{"compound": "In2Ga2SSe3", "space_group": "P3m1", "system": "-2.4% biaxial strain in the (0001) plane", "method": "HSE06@PBE", "calculated E_g^dir [eV]": 1.744}
{"compound": "WSeTe", "space_group": "P-6m2", "method": "GW (G₀W₀@PBEsol)", "calculated E_g^dir [eV]": 1.091}
{"compound": "wurtzite gallium arsenide", "space_group": "P63mc", "method": "HSE06@PBE", "calculated E_g^dir [eV]": 1.244, "expt.": "GaAs (F-43m): band gap = 1.42 eV (300 K, bulk)"}
{"compound": "BaCaOSe", "space_group": "P4/mmm", "system": "at 4.5 GPa", "method": "GW (G₀W₀@PBE)", "calculated E_g^dir [eV]": 2.687}
{"compound": "BaTe2 (barium ditelluride)", "space_group": "I4/mcm", "method": "PBE0", "calculated E_g^dir [eV]": 2.494}
{"compound": "GeHfO3", "space_group": "Amm2", "system": "at 9 GPa", "method": "DFT-PBE", "calculated E_g^dir [eV]": 2.993}
{"compound": "2H-WS2", "space_group": "P63/mmc", "method": "DFT (LDA)", "calculated E_g^dir [eV]": 1.881, "expt.": "smallest direct gap = 1.97 eV (spectroscopic ellipsometry)"}
{"compound": "Ru2GeSi", "space_group": "P21", "system": "+1.5% uniaxial strain along [100]", "method": "HSEsol", "remark": "doubtful: the step to a band edge, which was taken from another method's bands, may not hold here", "calculated E_g^dir [eV]": 0.622, "expt.": "unstrained RuSi0.5Ge0.5 (alloy, P213): band gap = 0.2 eV (electrical transport)"}